With HSE06@PBE, we obtain for the (010) ordered AlP0.75As0.25 surface in #8 (7.9 Å slab) a calculated minimum direct energy gap of 2.333 eV.

Calculations on the (111) surface of cubic Ag2O in Pn-3m (11.1 Å film) with GGA-PBE yield a calculated minimum direct energy gap of 0.356 eV. Experimentally, bulk Ag2O (Pn-3m) has a band gap of 1.2 eV.

Calculations on a (001) slab of stishovite (SiO2) in #136 (4.0 Å slab) with r²SCAN (remark: doubtful: it includes the strain energy of another functional's geometry) yield a specific surface energy of 3.27 J m⁻². Measurements on SiO2 (phase not stated) find a mean surface energy of 0.3 J/m².

Calculations on a thin (100)-oriented layer of ordered Ga0.8Al0.2P (approximately 9 Å thick, {310} in cubic notation) with RPBE+D3+SOC yield an EA of 3.32 eV.

With EAM (force field), we obtain for the (010) Mo3TaTi2 surface in #65 (9.2 Å slab) a specific surface energy of 1.88 J m⁻².

Calculations on the (11-20) FeNi surface in #166 (6.2 Å slab) with GGA-PBE (remark: doubtful: it includes the strain energy of another functional's geometry) yield a specific surface energy of 2.59 J m⁻².

With GGA-PBEsol, we obtain for the (110) B2 AlNi surface in #221 (8.1 Å slab) an electronic density of states near the Fermi level (within about 0.2 eV) of 0.511 states/eV per atom.

Calculations on half-Heusler NiScSb in #216 with r²SCAN (remark: doubtful: it includes the strain energy of another functional's geometry) yield a formation energy of -0.99 eV atom⁻¹.

With GGA-PBEsol, we obtain for the neutral Hf vacancy (V_Hf) in ordered Hf0.5Ti0.5O2 in #119 (30-atom host supercell) a cell spin magnetic moment of 4 μ_B and a highest spin moment of any atom of 0.864 μ_B.

Calculations on the (10-10) surface of wurtzite CdTe in P63mc (8.1 Å film) with PBE+D3 yield an EA of 3.90 eV. In the lab, CdTe (F-43m) shows an electron affinity of 4.28 eV.

With GGA-PBEsol, we obtain for the (010) ordered Zr0.5Ti0.5Si surface in #26 (10.3 Å slab) an average distance from each atom to its closest neighbor of 2.505 Å, a slab thickness d between the centres of the outermost atoms of 9.243 Å and a closest atom–atom distance of 2.371 Å.

With r²SCAN, we obtain for a neutral In antisite on the Sc site (In_Sc) (site 3 of 3) in InSc2N3 in #164 (48-atom host supercell) a mean outward relaxation of the nearest neighbours around the defect of 0.042 Å and a maximum host-atom displacement of 0.049 Å.